formula & symmetry & case & functional & result & measured \\
\hline
SnPtS2Te2 & P2/m & Br substituting for Te, 25% Br & rev-vdW-DF2 & cell parameter a 5.896 Å; cell length b 3.853 Å; unit-cell parameter c 6.629 Å; relative variation of the volume per atom 0.147 % & - \\
InGaAlSb3 & P1 & - & r2SCAN meta-GGA & cell parameter a 4.429 Å; cell length b 7.307 Å; unit-cell parameter c 11.74 Å & - \\
antifluorite magnesium germanide & Fm$\bar{3}$m & - & DFT (PBEsol) & cell parameter a 6.368 Å; ρ$_{calc}$ 3.118 g/cm^3; nearest-neighbor distance averaged over all atoms 2.758 Å; minimum distance between any two atoms 2.758 Å & a = 6.378 Å (300 K), density 3.08 g/cm³ (antifluorite) \\
PtCu2 & P-3m1 & Au substituting for Pt, 1 in 9 & DFT (PBE) & cell parameter a 2.708 Å; unit-cell parameter c 6.398 Å; average distance from the impurity site to the 12 nearest atoms 2.719 Å; relative variation of the volume per atom 0.752 % & - \\
tetragonal zirconium dioxide & - & - & DFT-LDA & cell parameter a 3.559 Å; unit-cell parameter c 5.113 Å & a = 3.599, c = 5.159 Å (powder X-ray diffraction) \\
niobium diselenide & P6$_{3}$/mmc & - & PBE+D3(BJ) & cell parameter a 3.423 Å; unit-cell parameter c 12.57 Å; ρ$_{calc}$ 6.530 g/cm^3; nearest-neighbor distance averaged over all atoms 2.594 Å; mean spacing of neighbouring layers 6.286 Å & a = 3.44 Å, density 6.3 g/cm³ \\
SnPbI$_{4}$ & P2/m & - & PBE+D3(BJ) & cell parameter a 6.964 Å; cell length b 4.509 Å; unit-cell parameter c 7.812 Å; ρ$_{calc}$ 5.642 g/cm^3; nearest-neighbor distance averaged over all atoms 3.197 Å; lattice angle β of the conventional cell 90.00 deg & - \\
HfTiS2Se2 & - & sheet & DFT (PBE) & cell parameter a 3.601 Å; cell length b 6.230 Å; z$_{max}$ − z$_{min}$ of the atomic positions 3.028 Å & - \\
indium monotelluride & I4/mcm & - & DFT (PBEsol) & cell parameter a 8.275 Å; unit-cell parameter c 7.029 Å & a = 8.437, c = 7.139 Å (TlSe type, tetragonal) \\
AlIn$_{2}$As$_{3}$ & P3m1 & - & DFT (PBE) & cell parameter a 4.266 Å; unit-cell parameter c 10.46 Å; ρ$_{calc}$ 4.848 g/cm^3; nearest-neighbor distance averaged over all atoms 2.574 Å; minimum distance between any two atoms 2.476 Å & - \\
Zr2Al & I4/mcm & - & DFT (PBE) & cell parameter a 6.853 Å; unit-cell parameter c 5.378 Å; ρ$_{calc}$ 5.508 g/cm^3; nearest-neighbor distance averaged over all atoms 2.850 Å; minimum distance between any two atoms 2.689 Å & a = 6.854, c = 5.501 Å (powder, X-ray diffraction); Zr2Al (phase not stated): density 5.654 g/cm³ (X-ray density) \\
Pd$_{3}$Ir$_{2}$ & Immm & - & DFT (PBEsol) & cell parameter a 2.727 Å; cell length b 3.863 Å; unit-cell parameter c 13.56 Å; ρ$_{calc}$ 16.37 g/cm^3; nearest-neighbor distance averaged over all atoms 2.677 Å; minimum distance between any two atoms 2.634 Å & - \\
NbHf$_{3}$N$_{4}$ & C2/m & - & DFT (PBE) & cell parameter a 10.54 Å; cell length b 3.186 Å; unit-cell parameter c 5.583 Å; ρ$_{calc}$ 12.33 g/cm^3; nearest-neighbor distance averaged over all atoms 2.232 Å; lattice angle β of the conventional cell 100.5 deg & - \\
AlNbHfC & P$\bar{3}$m1 & - & DFT (PBE) & cell parameter a 3.200 Å; unit-cell parameter c 14.15 Å; ρ$_{calc}$ 8.215 g/cm^3; nearest-neighbor distance averaged over all atoms 2.393 Å; minimum distance between any two atoms 2.203 Å & - \\
Td-tungsten diselenide & - & Sb-on-Se substitution (Sb$_{\mathrm{Se}}$) (site 4 of 4), x_Sb = 6.25% & PBE+D3(BJ) & cell parameter a 3.292 Å; cell length b 5.991 Å; unit-cell parameter c 12.47 Å; average distance from the impurity site to the 3 nearest atoms 2.796 Å; relative variation of the volume per atom -0.185 % & - \\
Mg2GeSiN4 & Pc & S substituting for N (site 4 of 4), 1 in 16 & r2SCAN meta-GGA & cell parameter a 5.200 Å; cell length b 6.594 Å; unit-cell parameter c 5.436 Å; average distance from the impurity site to the 4 nearest atoms 2.298 Å; relative variation of the volume per atom 4.574 % & - \\
LAO & Cmcm & Ge-on-Al substitution (Ge$_{\mathrm{Al}}$) (site 2 of 2), 1 out of 6 & r2SCAN meta-GGA & cell parameter a 12.32 Å; cell length b 7.038 Å; unit-cell parameter c 10.28 Å; average distance from the impurity site to the 4 nearest atoms 1.883 Å; relative variation of the volume per atom 0.561 % & - \\
2H-SiC & P63mc & P substituting for C, 1 in 18 & DFT (PBEsol) & cell parameter a 3.121 Å; unit-cell parameter c 5.094 Å; average distance from the impurity site to the 4 nearest atoms 2.167 Å; relative variation of the volume per atom 3.332 % & - \\
ordered Ge$_{0.875}$Si$_{0.125}$ & Pmn2$_{1}$ & - & r2SCAN meta-GGA & cell parameter a 3.974 Å; cell length b 13.11 Å; unit-cell parameter c 6.882 Å & - \\
YSc5N6 & C2/m & - & DFT (PBE) & cell parameter a 10.74 Å; cell length b 3.239 Å; unit-cell parameter c 9.175 Å & - \\
ordered HfTa$_{0.5}$Nb$_{0.5}$C$_{2}$ & C2/m & - & DFT (PBE) & cell parameter a 10.72 Å; cell length b 3.220 Å; unit-cell parameter c 5.580 Å; ρ$_{calc}$ 11.89 g/cm^3; nearest-neighbor distance averaged over all atoms 2.263 Å; lattice angle β of the conventional cell 100.0 deg & - \\
CuSn & - & (10-10) film, slab thickness of about 11 Å & DFT (PBEsol) & cell parameter a 4.123 Å; cell length b 4.968 Å; nearest-neighbor distance averaged over all atoms 2.560 Å; z$_{max}$ − z$_{min}$ of the atomic positions 9.093 Å & - \\
magnesium metagermanate & Cm & - & DFT (PBEsol) & cell parameter a 12.45 Å; cell length b 2.982 Å; unit-cell parameter c 6.044 Å; ρ$_{calc}$ 4.423 g/cm^3; nearest-neighbor distance averaged over all atoms 1.839 Å; lattice angle β of the conventional cell 104.1 deg & MgGeO3 (ilmenite, R-3): density 4.97 g/cm³ \\
ordered PtGe$_{0.25}$Si$_{0.75}$ & Pm & Cu-on-Si substitution (Cu$_{\mathrm{Si}}$) (site 3 of 3), 1 out of 12 & DFT (PBE) & cell parameter a 5.715 Å; cell length b 3.599 Å; unit-cell parameter c 6.095 Å; average distance from the impurity site to the 8 nearest atoms 2.696 Å; relative variation of the volume per atom -0.629 % & - \\
MoSTe & P6$_{3}$mc & - & PBE+D3(BJ) & cell parameter a 3.317 Å; unit-cell parameter c 12.76 Å; ρ$_{calc}$ 6.980 g/cm^3; nearest-neighbor distance averaged over all atoms 2.515 Å; mean spacing of neighbouring layers 6.382 Å & - \\
beta-tin & I4$_{1}$/amd & substitutional Al dopant (Al$_{\mathrm{Sn}}$), x_Al = 3.12% & DFT (PBE) & cell parameter a 5.913 Å; unit-cell parameter c 3.213 Å; average distance from the impurity site to the 6 nearest atoms 2.971 Å; relative variation of the volume per atom -1.058 % & - \\
SnSi$_{5}$C$_{6}$ & Cm & Bi-on-Sn substitution (Bi$_{\mathrm{Sn}}$), 1 out of 4 & DFT (PBE) & cell parameter a 5.519 Å; cell length b 9.576 Å; unit-cell parameter c 5.509 Å; average distance from the impurity site to the 4 nearest atoms 2.195 Å; relative variation of the volume per atom 0.534 % & - \\
TiSnS4 & P-3m1 & P substituting for S (next to 3 Ti), 1 in 16 & PBE+D3(BJ) & cell parameter a 3.538 Å; unit-cell parameter c 11.08 Å; average distance from the impurity site to the 3 nearest atoms 2.469 Å; relative variation of the volume per atom -1.993 % & - \\
ordered Sn$_{0.125}$Si$_{0.875}$C & Cm & N-on-C substitution (N$_{\mathrm{C}}$) (site 8 of 8), x_N = 12.5% & r2SCAN meta-GGA & cell parameter a 21.11 Å; cell length b 3.144 Å; unit-cell parameter c 5.424 Å; average distance from the impurity site to the 4 nearest atoms 1.910 Å; relative variation of the volume per atom -0.862 % & - \\
ordered CdS$_{0.5}$Se$_{0.5}$ & R3m & Sb-on-Se substitution (Sb$_{\mathrm{Se}}$), x_Sb = 14.3% & DFT (PBEsol) & cell parameter a 4.198 Å; unit-cell parameter c 20.90 Å; average distance from the impurity site to the 4 nearest atoms 2.718 Å; relative variation of the volume per atom 1.249 % & - \\
ordered In$_{0.75}$Ga$_{0.25}$As & R3m & Sb-on-As substitution (Sb$_{\mathrm{As}}$) (site 4 of 4), 1 out of 16 & r2SCAN meta-GGA & cell parameter a 4.266 Å; unit-cell parameter c 41.87 Å; average distance from the impurity site to the 4 nearest atoms 2.706 Å; relative variation of the volume per atom 1.566 % & - \\
wurtzite cadmium telluride & - & +1.6% biaxial strain in the (0001) plane & DFT (PBEsol) & cell parameter a 4.642 Å & unstrained CdTe (wurtzite, P63mc): a = 4.57, c = 7.47 Å (298 K) \\